DFT results

crystal & space group & case & method & remark & result & measured \\
\hline
BrI & Cmcm & -3% biaxial strain in the (001) plane & revPBE0 & - & computed E_gap 2.95 eV & - \\
cubic ReGe & P213, #198 & fixed MnGe cell & GGA-PBEsol & - & electronic density of states near the Fermi level (within about 0.2 eV) 0.602 states/eV per atom & - \\
Cs2K2HgSb2 & R-3m & - & GGA-PBEsol & - & formation enthalpy -0.44 eV per atom & - \\
Ti5Cu6Al & Immm & +1.6% biaxial strain in the (010) plane, other dimensions held & r²SCAN & - & mean NN distance 2.585 angstrom; shortest center-to-vertex distance in the Ti coordination polyhedron 2.595 angstrom; longest Ti bond length in the first coordination shell 3.228 angstrom & - \\
PbSn2Mg2Te5 & I4mm & +3% uniaxial strain along [110] & HSE06 & - & computed E_gap 0.74 eV & - \\
rhombohedral Mn6Te5S & R3, #146 & -0.8% [11-20] uniaxial strain & HSE06 & - & cell parameter a 7.071 angstrom; c lattice constant 19.82 angstrom; ρ 5.836 g/cm^3; mean NN distance 2.766 angstrom; shortest center-to-vertex distance in the Te coordination polyhedron 2.829 angstrom; longest Te bond length in the first coordination shell 3.047 angstrom & - \\
CsGaCl3 & Fm-3m & - & r2SCAN+D3(BJ) & doubtful: it includes the strain energy of another functional's geometry & energy relative to the Pm-3m phase -48.93 meV per atom & - \\
orthorhombic SnBi3O7 & C2221, #20 & - & MACE-MPA-0 (machine-learned potential) & - & formation enthalpy -1.46 eV per atom & - \\
rhombohedral Sc2BiS & R-3m, #166 & - & optB88-vdW & - & volume 22.2 Å³ per atom & - \\
orthorhombic TlSr2BiO5 & Immm, #71 & - & HSE06 & - & me* 1.37 m_0 & - \\
Ni6Cu5Al & Immm & -2% uniaxial strain along [010] & r²SCAN & - & volume 11.0 Å³ per atom & - \\
MnCo3Pt2Ni2 & P-4m2 & at 8 GPa & MS-B86bl & - & electronic density of states near the Fermi level (within about 0.2 eV) 0.527 states/eV per atom; spin polarization near EF -32.14 %; largest local spin magnetic moment μ_spin 3.587 Bohr magnetons & - \\
triclinic niobium trisulphide & - & -0.8% (001) biaxial strain & HSE06+D3 & - & cell parameter a 4.909 angstrom; lattice constant b 6.634 angstrom; c lattice constant 9.315 angstrom; ρ 4.169 g/cm^3; mean NN distance 2.229 angstrom; shortest center-to-vertex distance in the S coordination polyhedron 1.989 angstrom & NbS3 (P-1): a = 4.963, b = 6.73, c = 9.144 Å (single crystal, single-crystal X-ray diffraction, on the paper's own axes); unstrained NbS3 (distorted ZrSe3 type, P-1): density = 4.143 g/cm³ \\
orthorhombic strontium dioxide & Pnma, #62 & +1.6% biaxial strain in (001), no Poisson relaxation & TPSSh & - & computed smallest direct gap 4.380 eV; optical transition energy (median) 11.15 eV & - \\
hexagonal Co6NbSi4 & P-6m2, #187 & - & GGA-PBEsol & - & formation enthalpy -0.59 eV per atom & - \\
rhombohedral Al7P4As3 & R3m, #160 & - & MACE-MPA-0 (machine-learned potential) & without LO-TO splitting & highest-frequency Γ mode without LO–TO splitting 437 cm^-1 & - \\
La2PdNiPb2 & P-6m2 & - & GGA-PBEsol & - & volume 23.9 Å³ per atom & - \\
MgCu2TiTe4 & Amm2 & - & r²SCAN & - & volume 28.8 Å³ per atom & - \\
Ag2C3S3 & P-1 & - & GGA-PBEsol & - & volume 17.1 Å³ per atom & - \\
tetragonal MoCo4Al5 & P4/mmm, #123 & +1.2% (001) biaxial strain & HSE06 & - & volume 12.0 Å³ per atom & - \\
tetragonal Ti4Ru2NiAl9 & P4mm, #99 & +1% [001] uniaxial strain & HSE06 & - & volume 14.8 Å³ per atom & - \\
orthorhombic FeRu3Al12 & Amm2, #38 & - & CAM-B3LYP & - & computed E_gap 2.95 eV & - \\
monoclinic MoSeTe & Pm, #6 & - & rev-vdW-DF2 & - & formation enthalpy -0.36 eV per atom & - \\
rhombohedral Zn4SSe2Te & R3m, #160 & - & r²SCAN & - & me* 0.14 m_0 & - \\
monoclinic ScGaO3 & C2/c, #15 & - & HSE06 & - & computed E_gap 5.28 eV & - \\
Ag5Pd3Al & Imm2 & +2.4% biaxial strain in the (010) plane & r²SCAN & - & electronic density of states near the Fermi level (within about 0.2 eV) 0.292 states/eV per atom; ΔE vs. the undeformed cell 9.681 meV per atom; average in-plane stress (σxx + σyy)/2 (tensile > 0) 3.962 GPa & - \\
MgHgGe2P4 & I-4 & -2.4% uniaxial strain along [001] & GGA-PBEsol & - & volume 21.8 Å³ per atom & - \\
orthorhombic PtPdGe2 & Pmn21, #31 & +1.5% (001) biaxial strain & r²SCAN & - & cell parameter a 3.709 angstrom; lattice constant b 5.848 angstrom; c lattice constant 6.094 angstrom; ρ 11.22 g/cm^3; mean NN distance 2.494 angstrom; shortest center-to-vertex distance in the Pt coordination polyhedron 2.503 angstrom & - \\
tetragonal PtAg6 & I4/mmm, #139 & - & GFN1-xTB (tight binding) & - & volume 18.6 Å³ per atom & - \\
rhombohedral NaCu3S2 & R-3m, #166 & - & PET-OMat-S (machine-learned potential) & without LO-TO splitting & highest-frequency Γ mode without LO–TO splitting 232 cm^-1 & - \\
Ir3TiAl4 & P2/m & on the lattice of Ir3CuAl4 & GGA-PBEsol & - & reflectance at 589 nm 52.23 %; n(589 nm) 3.395; absorption index k at 589 nm 3.019; n(193 nm) 1.901; absorption index k at 193 nm 2.058 & - \\
TiPdAu & I4mm & -3% uniaxial strain along [110], other dimensions held & r²SCAN & - & computed E_gap 0.00 eV & - \\